DFT results

| Compound | Space group | System | Method | Remark | Result | observed |
|---|---|---|---|---|---|---|
| Pt4Au | - | thin film exposing the (101) face, ~10 Å thick ({531} of the parent cubic lattice), outermost Pt replaced by Cu | GGA-PBEsol | - | density of states within about 0.2 eV of the Fermi level 1.202 states/eV per atom | - |
| Sn4TeS7 | P3m1 | - | HISS+SOC | - | computed smallest direct gap 1.597 eV | - |
| orthorhombic SrMg2In6(100) surface | #71 | film 8.9 angstroms in thickness | r2SCAN+SOC | - | density of states within about 0.2 eV of the Fermi level 0.420 states/eV per atom | - |
| cubic HfAu2Zn | #225 | - | HSE | - | computed band gap 0.00 eV | - |
| tetragonal LaFeCN(100) surface | #129 | film 5.4 angstroms in thickness | MS1 | - | computed band gap 0.00 eV | - |
| Ni3Ge | I4/mmm | - | HISS | - | computed band gap 0.00 eV | - |
| tetragonal FeCoPt4Ni2(100) surface | #139 | film 3.8 angstroms in thickness | PBEsol+DMFT | - | largest lasting moment of a d shell in the paramagnet 2.948 μB; largest instantaneous moment of a d shell 3.076 μB | - |
| NbW2Mo | Immm | (010) surface, 4.5 Å film | HISS | - | density of states within about 0.2 eV of the Fermi level 0.886 states/eV per atom | - |
| SiC | P3m1 | - | r²SCAN | - | lattice constant a 6.155 Å; lattice constant c 12.59 Å | - |
| hexagonal YVN2 | #194 | neutral Y-on-vanadium antisite (Y_V), periodic cell with 32 atoms | mBJ | - | computed gap between filled and empty levels 0.000 eV | - |
| orthorhombic BaRh2In5(010) surface | #71 | film 7.8 angstroms in thickness | GGA-PBEsol | - | density of states within about 0.2 eV of the Fermi level 0.627 states/eV per atom | - |
| tetragonal Rh2PtIn | #139 | - | r2SCAN-L | - | density of states within about 0.4 eV of the Fermi level 1.100 states/eV per atom | - |
| monoclinic ordered ZnS0.5Se0.5 | #8 | neutral vacant Se site (Va_Se) (site 1 of 4), periodic cell with 32 atoms | TPSSh | - | computed widest gap near the Fermi level 2.346 eV; computed gap between filled and empty levels 2.346 eV | - |
| Nb3WMo6 | P21/m | (100) surface, 15.0 Å film | GGA-PBEsol | - | surface energy 3.34 J/m² | - |
| tetragonal Pt5PbSi | #123 | - | GGA-PBEsol | - | density of states within about 0.4 eV of the Fermi level 0.225 states/eV per atom | - |
| TaMnGe | P-62m | (10-10) surface, 11.1 Å film | r²SCAN | - | net moment 0.94 μB per atom | - |
| Pb6CdTe7 | I4/mmm | neutral Pb vacancy (site 3 of 3), 28-atom cell | HSE | - | computed gap between filled and empty levels 0.000 eV | - |
| tetragonal CdTe(101) surface | #136 | film 11.9 angstroms in thickness | vdW-DF-cx | - | electron affinity 3.80 eV | CdTe (F-43m): electron affinity 4.28 eV |
| monoclinic CrTi2Te4(110) surface | #12 | film 3.6 angstroms in thickness | HISS | - | largest spin moment on one atom 3.991 μB | - |
| hexagonal Nb2CP(11-20) surface | #194 | film 4.9 angstroms in thickness | GGA-PBEsol | - | surface energy 2.67 J/m² | - |
| triclinic ZnMnSiO5 | #2 | neutral Mn-on-Zn antisite (Mn_Zn), periodic cell with 32 atoms | TM | not the ground state | net spin moment of the cell 17 μB; largest spin moment on one atom 4.395 μB | - |
| MoAlSb | I4mm | (100) surface, 3.4 Å film | HSE | - | computed band gap 0.00 eV | - |
| rhombohedral KAgF6(11-20) surface | #166 | film 7.7 angstroms in thickness | HSE | - | computed smallest direct gap 3.782 eV | - |
| rhombohedral Al4C3 | #166 | S on the C site (S_C) (6-fold site), 1/21 substitution | r2SCAN+D3(BJ)-ATM | - | substitution energy 1.49 eV | - |